Computed values

- VTiHfSe<sub>6</sub> (Cm, monoclinic): BEEF-vdW volume 24.7 Å³/atom
- C<sub>22</sub>H<sub>32</sub>S<sub>4</sub> (P-1, triclinic): DD-PBE0 calculated smallest direct gap 4.123 eV
- Li2BaSnO4 (I-42m): HLE16 (remark: doubtful) hole mass (harmonic mean over directions) 2.279 m_e
- ZrNb2MoSi4 (R-3m): DFT (PBEsol) formation energy -0.27 eV/atom
- NbHfSrNaO<sub>6</sub> (F-43m, cubic), +1% biaxial strain in the (001) plane: r2SCAN meta-GGA volume 13.3 Å³/atom
- Ga<sub>5</sub>N<sub>2</sub>As<sub>2</sub>Sb (Cm, monoclinic): PET-MAD-S 1.6 (machine-learned potential) bulk modulus 88 GPa
- FrAg2CuS2 (C2/m): PET-MAD-S 1.6 (machine-learned potential) (remark: doubtful: it relaxed to a cell whose proportions differ from the given one's by over 8%) shear modulus (Hill average) 6.51 GPa, Young's modulus (Hill average) 16.60 GPa, Poisson's ratio (Hill average) 0.275, longitudinal speed of sound in a polycrystal 2.039 km/s, transverse speed of sound in a polycrystal 1.137 km/s, elastic Debye temperature 119.8 K
- In<sub>2</sub>CoGeO<sub>6</sub> (R3, rhombohedral): rMS-RPBEl magnetic moment 0.30 μB/atom
- BaCO<sub>3</sub> (Pmmn, orthorhombic): HSE06 hybrid DFT (remark: doubtful) electron effective mass 1.54 m_e
- CdCuAgSiTe<sub>4</sub> (I-4, tetragonal), +1.6% biaxial strain in the (001) plane: HSE06 hybrid DFT lattice constant a 6.359 Å, lattice constant c 11.95 Å, density 5.651 g/cm³, mean distance to the nearest neighbour 2.624 Å, shortest distance from Ag to its first shell of neighbours 2.785 Å, longest distance from Ag to its first shell of neighbours 2.785 Å
- Cu<sub>3</sub>SrGe<sub>4</sub>O<sub>12</sub> (Im-3, cubic): r2SCAN meta-GGA (remark: doubtful: two programs disagree under PBEsol) elastic constant C11 417.9 GPa, Poisson's ratio (Hill average) 0.250, longitudinal speed of sound in a polycrystal 7.909 km/s
- TiSeS<sub>4</sub> (P2/m, monoclinic), -3.6% biaxial strain in the (100) plane: rev-vdW-DF2 median energy of the optical transitions 2.122 eV, energy relative to the unstrained cell 28.39 meV/atom, mean in-plane stress, positive in tension -6.455 GPa
- AlW<sub>6</sub>Ti (R-3m, rhombohedral): DFT (PBEsol) bulk modulus 261 GPa
- C<sub>12</sub>H<sub>10</sub>Cl<sub>2</sub>CdN<sub>2</sub>O<sub>4</sub> (P-1, triclinic): rVV10 electron effective mass 5.73 m_e
- SnZnS2 (P63mc): GW (G₀W₀@r2SCAN) calculated band gap 1.80 eV
- GaYH<sub>6</sub> (Fm-3m, cubic): HSE06 hybrid DFT Poisson's ratio (Hill average) 0.299, longitudinal speed of sound in a polycrystal 5.608 km/s, transverse speed of sound in a polycrystal 3.003 km/s, elastic Debye temperature 412.2 K
- Sr2CdSb2 (Cmc21): DFT (PBEsol) formation energy -0.85 eV/atom
- Hg<sub>2</sub>ZnSSe<sub>2</sub> (Cmc2<sub>1</sub>, orthorhombic): mBEEF formation energy -0.38 eV/atom
- RbGeCl<sub>3</sub> (Pmn2<sub>1</sub>, orthorhombic): MS2 (remark: doubtful: it includes the strain energy of another functional's geometry) energy relative to the R-3 structure 34.98 meV/atom
- Pt<sub>2</sub>Mo (Immm, orthorhombic), -1% biaxial strain in the (010) plane: DFT (PBEsol) volume 14.7 Å³/atom [observed: unstrained Pt2Mo (Immm): volume = 15.06 Å³/atom (diffraction)]
- Ni<sub>5</sub>Rh<sub>4</sub>Ru (P3m1, trigonal), +0.75% biaxial strain in the (0001) plane: DFT (PBEsol) density of states within about 0.2 eV of the Fermi level 1.683 states/eV per atom, spin polarisation near the Fermi level -34.32 %, largest spin moment on one atom 0.786 μB, energy relative to the unstrained cell 1.979 meV/atom, mean in-plane stress, positive in tension 3.304 GPa
- delafossite AgLuO<sub>2</sub>: PET-OMAD-S (machine-learned potential) volume 15.3 Å³/atom
- V<sub>3</sub>TiSi<sub>2</sub>C<sub>6</sub> (P3m1, trigonal): DFT (PBEsol) volume 11.2 Å³/atom
- C12H4I4Se2S4 (P-1), at 8 GPa: rVV10 volume 14.3 Å³/atom
- Al<sub>6</sub>CuRu<sub>2</sub> (C2/c, monoclinic): HSE06 hybrid DFT density of states within about 0.4 eV of the Fermi level 0.382 states/eV per atom
- BaYFe2O5 (P4/mmm): SevenNet-0 (machine-learned potential) volume 13.5 Å³/atom [observed: volume = 12.95 Å³/atom (diffraction)]
- Cs2SnF4I2 (I4/mmm): PET-MAD-S 1.6+D3(BJ) (machine-learned potential) lowest optical phonon at the zone centre (negative if imaginary) -57.16 cm⁻¹
- Ti<sub>2</sub>WSe<sub>6</sub> (P-6m2, hexagonal): r2SCAN meta-GGA calculated band gap 0.00 eV
- FeS (P6<sub>3</sub>/mmc, hexagonal): MS-PBEl calculated band gap 0.00 eV [observed: FeS (P-62c): band gap = 0.1 eV (p-type)]
- tetragonal CaTiO3 (I4/mcm), -0.75% uniaxial strain along [110]: HSE06 hybrid DFT volume 11.1 Å³/atom [observed: unstrained CaTiO3 (I4/mcm): volume = 11.76 Å³/atom (298 K, diffraction)]
- Al<sub>2</sub>Cu<sub>3</sub>AgIr<sub>2</sub> (R3m, rhombohedral), -2% biaxial strain in the (0001) plane: PET-MAD-S 1.6 (machine-learned potential) energy relative to the unstrained cell 12.53 meV/atom, mean in-plane stress, positive in tension -7.725 GPa
- RuN3O3I (P63mc), on the lattice of RuN3O3Br: DFT-LDA (remark: doubtful) hole mass (harmonic mean over directions) 2.805 m_e